DFT results

Within DFT (r2SCAN), strontium selenogallate in Cccm, #66 (biaxially strained by +1.2% in the (010) plane) is found to have a volume of 27.7 Å³ per atom.

Within DFT (PBEsol), Co6 Cu1 Ru1 Ta4 in Cm, #8 is found to have a volume of 12.7 Å³ per atom.

Within CHGNet 0.3.0 (machine-learned potential), Mo1 N5 W4 in Cm, #8 (at 8 GPa) is found to have a volume of 10.1 Å³ per atom.

ZrTaSi2 in Pmmn was studied in DFT (PBE), where its volume equals 17.2 Å³ per atom.

Within PET-OMAD-S (machine-learned potential), Be3 Cd1 S1 Se3 in R3m, #160 is found to have a volume of 18.7 Å³ per atom.

RuVO4 in Cmmm (+3% biaxial strain in the (001) plane) was studied in PET-OMAD-S (machine-learned potential), where its volume equals 10.3 Å³ per atom.

Ge4 Hf3 Sn1 in P3m1, #156 was studied in DFT (PBE), where its volume equals 26.8 Å³ per atom.

Within DFT (PBEsol), Mg1 O2 Zn1 in R-3m, #166 is found to have a volume of 9.5 Å³ per atom.

antiperovskite Ni2Fe2N in P4/mmm, #123 was studied in DFT (PBEsol), where its volume equals 10.1 Å³ per atom.

When SiO2 (P3221) is measured, the volume is 12.58 Å³/atom (298 K, diffraction). SiO2 in P6322 was studied in Vashishta (force field), where its volume equals 15.1 Å³ per atom.

TaMo3As4 in P-6m2 (+2% uniaxial strain along [0001]) was studied in PET-MAD-S 1.6 (machine-learned potential), where its volume equals 16.6 Å³ per atom.

Within MACE-MPA-0 (machine-learned potential), Al1 In1 N1 Sb1 in Pmm2, #25 (remark: doubtful: it relaxed to a cell whose proportions differ from the given one's by over 8%) is found to have a volume of 20.8 Å³ per atom.